Cr3Si-type Nb3Sb, ε_biax = -1% in the (111) plane
functional: r2SCAN+rVV10
calculated band gap: 0.00 eV
experimental value: unstrained Nb3Sb (A15, Pm-3n): band gap 0 eV (a metal, no gap)

TiSnS4 in Imma, uniaxial ε_[010] = +1%, ε⊥ = 0
functional: LDA
energy relative to the unstrained cell: 0.471 meV/atom
uniaxial stress, positive in tension: 0.743 GPa

ReWMo2O12 in I4mm, +2.4% uniaxial strain along [001]
functional: PBEsol
calculated band gap: 0.00 eV

La2CoSnO6 in Fm-3m
functional: HSE06
largest spin moment on one atom: 2.606 μB

PbGe2SiO8 in C2, under uniaxial strain of +1% in the [100] direction
functional: PBE
lattice constant a: 7.156 Å
lattice constant b: 7.090 Å
lattice constant c: 7.750 Å
density: 4.295 g/cm³
mean distance to the nearest neighbour: 1.751 Å
shortest distance from Si to its first shell of neighbours: 1.648 Å

tin(II) sulfate, two-dimensional structure, biaxially strained in plane by -1%
functional: PBEsol
electron affinity: 3.68 eV

corundum-type indium sesquioxide, ε_biax = +2% in the (0001) plane
functional: HSE06@PBE
calculated band gap: 2.46 eV
experimental value: unstrained In2O3 (corundum (α), R-3c): optical gap 3.7 eV

Sn2SH2 in C2/m
functional: LDA
lowest optical phonon at the zone centre (negative if imaginary): 47.87 cm⁻¹

CsNaF2 in P4/mmm
functional: PBE
shear modulus (Hill average): 12.70 GPa
Young's modulus (Hill average): 32.79 GPa
elastic constant C11: 42.95 GPa
elastic constant C12: 20.90 GPa
elastic constant C13: 13.73 GPa

β-dimagnesium silicide
functional: PET-OMat-S (machine-learned potential)
longitudinal speed of sound in a polycrystal: 7.869 km/s
transverse speed of sound in a polycrystal: 4.818 km/s
elastic Debye temperature: 569.5 K
experimental value: Debye temperature 398 K

zinc blende indium(III) nitride
functional: rSCAN
volume: 15.6 Å³ per atom
experimental value: InN (P63mc): volume 15.39 Å³/atom (diffraction)

BaCaZr2O6 in Amm2, on the lattice of BaSrZr2O6
functional: LDA
calculated smallest direct gap: 3.569 eV

zinc blende gallium(III) nitride in F-43m, under uniaxial strain of +0.75% in the [001] direction
functional: PBE0@PBE
calculated smallest direct gap: 3.355 eV
experimental value: unstrained GaN (zincblende, F-43m): band gap 3.3 eV (0 K, direct)

LaIn3Si2 in P6/mmm
functional: PET-OMAD-S (machine-learned potential)
shear modulus (Hill average): 5.44 GPa
Young's modulus (Hill average): 15.82 GPa
elastic constant C11: 62.05 GPa
elastic constant C12: 57.89 GPa
elastic constant C13: 49.10 GPa
elastic constant C33: 94.68 GPa

InAlN2 in P3m1
functional: HSE06
calculated band gap: 1.97 eV
experimental value: Al0.5In0.5N (alloy, wurtzite, P63mc): optical gap 2.56 eV (film, sputtered on sapphire, degenerate n-type 10^20-10^21 cm-3, Burstein-Moss shifted)

indium(II) sulfide, two-dimensional structure, uniaxial strain of +1.5% in the sheet plane, transverse to the shortest primitive vector, no Poisson relaxation
functional: r²SCAN
electron affinity: 4.62 eV

Zr3Si3N8 in Imm2
functional: PBE
hole mass (harmonic mean over directions): 0.654 m_e

WTiS2Te2 in P-6m2, at a pressure of 6 GPa
functional: PBE
net magnetic moment: 0.08 μB per atom

WO3 in P4/nmm
functional: MACE-MPA-0 (machine-learned potential)
shear modulus (Hill average): 94.66 GPa
Young's modulus (Hill average): 240.3 GPa
energy relative to the P4/ncc structure: 0.170 meV/atom
Poisson's ratio (Hill average): 0.269
longitudinal speed of sound in a polycrystal: 6.712 km/s
transverse speed of sound in a polycrystal: 3.772 km/s

RbBiO2 in R-3m
functional: PBE
volume: 19.2 Å³ per atom

ordered In0.5Ga0.5P0.5As0.5 in R3m, using the InGaPSb cell parameters
functional: PBE+D3(BJ)
shear modulus (Hill average): 31.84 GPa
Young's modulus (Hill average): 74.22 GPa
elastic constant C11: 82.95 GPa
elastic constant C12: 16.09 GPa
elastic constant C13: 10.74 GPa
elastic constant C33: 91.88 GPa

AlV in P-6m2, +1.5% biaxial strain in the (0001) plane, other dimensions held
functional: PBEsol
mean distance to the nearest neighbour: 2.711 Å
shortest distance from Al to its first shell of neighbours: 2.711 Å
longest distance from Al to its first shell of neighbours: 2.771 Å

caesium silver antimony iodide in P4/mmm, ε_biax = +3.6% in the (100) plane
functional: SevenNet-l3i5 (machine-learned potential)
energy relative to the unstrained cell: 11.01 meV/atom
mean in-plane stress, positive in tension: 0.984 GPa

V4Pb4O13 in P1
functional: r²SCAN
largest spin moment on one atom: 0.940 μB